DFT results

crystal, space group, system, method, result, experiment
ZrMoN2, #187, -, MACE-MPA-0 (machine-learned potential), ΔHf -0.90 eV atom⁻¹, -
MgZn2O3, Imm2, -2.4% uniaxial strain along [001], HSE06@PBE, calculated band-gap energy 3.30 eV, "MgZn2O3 (alloy, P63mc): band gap 3.99 eV (film, optical transmission)"
tetragonal SrRuO3, #140, -, HSE06, highest spin moment of any atom 1.437 μ_B, "SrRuO3 (perovskite, Pnma): ordered moment 1.4 μB (for Ru, neutron diffraction)"
CsCr3TaO9, #31, -, r2SCAN, net magnetization 0.43 μB/atom, -